At the rev-vdW-DF2 level, a sheet of SnGeSeTe (+1% uniaxial strain along a shortest lattice vector) shows an in-plane strain perpendicular to the loading direction of -0.800 %.
According to r²SCAN+rVV10, trigonal ordered WSe0.75Te1.25 [P3m1, trigonal] (remark: doubtful: it includes the strain energy of another functional's geometry) has an enthalpy of formation of -0.24 eV per atom.
At the PET-MAD-S 1.6 (machine-learned potential) level, monoclinic ordered Ta0.5Nb0.5C [Cm, monoclinic] shows an atomic volume of 11.2 A^3/atom.
Measurements on RbNiF3 (6H hexagonal perovskite, P63/mmc) find a saturation moment per atom of 0.152 μB (4.2 K). According to LDA+U, cubic perovskite RbNiF3 has a total magnetic moment per atom of 0.00 μ_B/atom.
As measured, H2CdO2 (P-3m1) has a formation enthalpy of -560.7 kJ/mol, or -1.162 eV/atom (298.15 K, precipitated). At the LDA level, trigonal H2CdO2 [P3m1, trigonal] shows an enthalpy of formation of -1.07 eV per atom.
At the PBE+D3(BJ) level, trigonal WZrS3Se [P3m1, trigonal] shows an atomic volume of 19.9 A^3/atom.
At the PBE level, orthorhombic Ti2VCN2 [Imm2, orthorhombic] shows a DOS near EF (about ±0.2 eV) of 0.476 states/eV per atom.
According to PBE, hexagonal ordered InGa0.5Al0.5O3 [P-6m2, hexagonal] ([0001], [11-20] shear strain component = +4.5%) has a ⟨dNN⟩ of 1.979 angstrom, a d_min(Al–first shell) of 1.888 angstrom and a maximum first-shell bond length around aluminum of 1.923 angstrom.
Experimentally, SiC (P63mc) has a formation enthalpy of -66.6 kJ/mol (4H). According to rSCAN, 4H-SiC (initial space group P63mc) (remark: doubtful: it includes the strain energy of another functional's geometry) has an enthalpy of formation of -0.36 eV per atom.
Measurements on PbS (Fm-3m) find a volume of 26.15 Å³/atom (diffraction). According to LDA, galena (PbS) [Fm-3m] has an atomic volume of 25.1 A^3/atom.
According to PBEsol, La2In [P63/mmc] (+3% biaxial strain in the (0001) plane) has an atomic volume of 32.3 A^3/atom.
At the PET-OMat-S (machine-learned potential) level, tetragonal ordered Ta0.5Nb0.5Ga3 [P4/mmm, tetragonal] shows an enthalpy of formation of -0.23 eV per atom.